First-principles data

At the HSE06 level, HfRhP in Pnma shows a V/N of 14.8 Å³/atom.

At the PET-MAD-S 1.6 (machine-learned potential) level, BiSbTe in Pnma shows a V/N of 34.3 Å³/atom.

At the r2SCAN level, Na2MgZnF6 in R3 shows a V/N of 11.8 Å³/atom.

According to EAM (force field), TiPt2Al in P4/mmm (remark: doubtful: it relaxed to a cell whose proportions differ from the given one's by over 8%) has a V/N of 15.6 Å³/atom.

According to PBEsol, beta-Zn2V2O7 in C2/m (-1.5% biaxial strain in the (001) plane) (remark: doubtful: it relaxed to a cell whose proportions differ from the given one's by over 8%) has a V/N of 11.9 Å³/atom. When unstrained Zn2V2O7 (C2/m) is measured, the volume is 12.71 Å³/atom (diffraction).

According to r2SCAN, body-centered cubic strontium (under biaxial strain of -1.5% in the (111) plane) has a V/N of 54.2 Å³/atom. As measured, unstrained Sr (Fm-3m) has a volume of 56.32 Å³/atom (diffraction).

According to PET-OMat-S (machine-learned potential), Ta4Ru in I4/m has a V/N of 17.3 Å³/atom.

At the PET-MAD-S 1.6+D3(BJ) (machine-learned potential) level, CN6O in Pnma (P = 3 GPa) shows a V/N of 11.2 Å³/atom. In the lab, CN6O (Pnma) at ambient pressure shows a volume of 13.58 Å³/atom (150 K, diffraction).

At the PBEsol level, Y3InAlN5 in R3m shows a V/N of 12.7 Å³/atom.

According to rev-vdW-DF2, SnS2 in R-3m (at 1 GPa) has a V/N of 22.3 Å³/atom.

According to r2SCAN+rVV10, CoIn2 in Fddd (at 5 GPa) has a V/N of 17.0 Å³/atom. In the lab, CoIn2 (Fddd) at ambient pressure shows a volume of 18.46 Å³/atom (diffraction).

At the PBEsol level, Fe2Au5Si in Pbam (remark: not the ground state) shows a V/N of 15.5 Å³/atom.

According to r2SCAN, Ga6AsP5 in C222 has a V/N of 20.6 Å³/atom.

According to MACE-MPA-0 (machine-learned potential), W6Mo3Cr3C7N5 in P1 (under biaxial strain of +0.5% in the (001) plane) has a V/N of 9.9 Å³/atom.

According to r2SCAN, VPd7 in Fm-3m has a V/N of 14.8 Å³/atom.

According to r2SCAN, Ba2ZrGeO6 in P4/mmm has a V/N of 13.4 Å³/atom.